Simulation summary

formula & symmetry & system & functional & remark & calculated energy band gap [eV] & measured \\
\hline
Sr$_2$OTe(110) slab & Cmcm, orthorhombic & thickness t = 8.1 Å & HSE06 & - & 2.92 & - \\
CoPt$_4$Pd & P4/mmm, tetragonal & - & HSE06 & - & 0.00 & - \\
CaCu$_4$Zn$_4$(101) slab & I4/m, tetragonal & thickness t = 11.4 Å & HSE03 & - & 0.00 & - \\
sodium tetrathiotantalate & I$\bar{4}$2m, tetragonal & - & HISS & - & 4.21 & - \\
K2YO6I & Fm-3m & - & HSE12 & - & 4.97 & - \\
Mo$_6$Ag(010) slab & Fmmm, orthorhombic & thickness t = 11.0 Å & r2SCAN & - & 0.00 & - \\
TaNb5In2 & I4/mmm & - & HSE06 & - & 0.00 & - \\
In$_3$GaTe$_4$ & Cm, monoclinic & - & HSE06+D3 & - & 0.89 & - \\
BaCuCrTe$_3$ & P2$_1$/m, monoclinic & - & PBEsol & - & 0.00 & - \\
InSnSe$_3$(001) slab & P$\bar{1}$, triclinic & thickness t = 7.2 Å & PBEsol & - & 1.38 & - \\
Sc6As2S & C2/m & (010) surface, 5.6 Å film & PBEsol & - & 0.00 & - \\
Y$_3$PdCu$_2$ & P4/mmm, tetragonal & - & HSE06 & - & 0.00 & - \\
InSeO3F (001) surface & P-1, triclinic & slab thickness = 13.0 Å & PBEsol & - & 3.07 & - \\
CsVMo$_2$O$_8$(10$\bar{1}$0) slab & P$\bar{3}$m1, trigonal & thickness t = 14.7 Å & HSE06 & - & 1.88 & - \\
MgPb$_3$S$_2$Se$_2$ & R3m, rhombohedral & - & HISS+SOC & - & 0.41 & - \\
Zr$_2$TiO$_4$ & Fmmm, orthorhombic & - & r2SCAN+rVV10 & - & 0.00 & - \\
LiMgH$_3$ & R$\bar{3}$, rhombohedral & - & HSE06 & - & 4.98 & - \\
KNCO(11$\bar{2}$0) slab & R3m, rhombohedral & thickness t = 6.2 Å & HISS & - & 5.97 & - \\
Sc$_2$NbZn(110) slab & P4/mmm, tetragonal & thickness t = 6.5 Å & HSE03 & - & 0.00 & - \\
MoCo3Ni4 & I4/mmm & (100) surface, 6.9 Å film & PBEsol & doubtful & 0.00 & - \\
PtAg2Cu4 & R3m & (11-20) surface, 4.1 Å film & r2SCAN & - & 0.00 & - \\
Rh$_2$Pd & P$\bar{3}$m1, trigonal & - & PBEsol & - & 0.00 & - \\
HfTi3As2P2 & P3m1 & (11-20) surface, 5.3 Å film & optB88-vdW & - & 0.00 & - \\
SrMg4Ga2 & Cmmm & (100) surface, 4.5 Å film & optB88-vdW & - & 0.00 & - \\
PtS2 & Fd-3m & (001) surface, 12.5 Å film & HSE06 & - & 0.86 & bulk PtS2 (P-3m1): band gap 0.95 eV (layer-type structure) \\
Pt$_3$SSe$_2$Te$_3$ & Cm, monoclinic & sheet, 1 layer thick & OFR2 & - & 1.02 & - \\
Ru2Co2NiAl5 & R-3m & (11-20) surface, 8.2 Å film & LDA & - & 0.00 & - \\
Ti$_6$Ta$_2$Mo(0001) slab & P$\bar{3}$, trigonal & thickness t = 11.2 Å & HISS & - & 0.00 & - \\
Fe$_4$Pt(110) slab & I4/m, tetragonal & thickness t = 13.8 Å & HSE06 & - & 0.00 & - \\
Ga2S2Te & R-3m & sheet, 2 layers & rVV10 & - & 0.00 & - \\
strontium zinc oxide(010) slab & Pnma, orthorhombic & thickness t = 5.0 Å & HSE06 & - & 2.50 & SrZnO2 (Pnma): band gap 3.95 eV (nanostructure, optical absorption edge) \\
palladium tetrafluoride & - & (100) film, thickness ~12 Å, Br replacing the outermost F atoms & r2SCAN & doubtful: the gap is so narrow that the bands may be crossed or inverted & 0.09 & - \\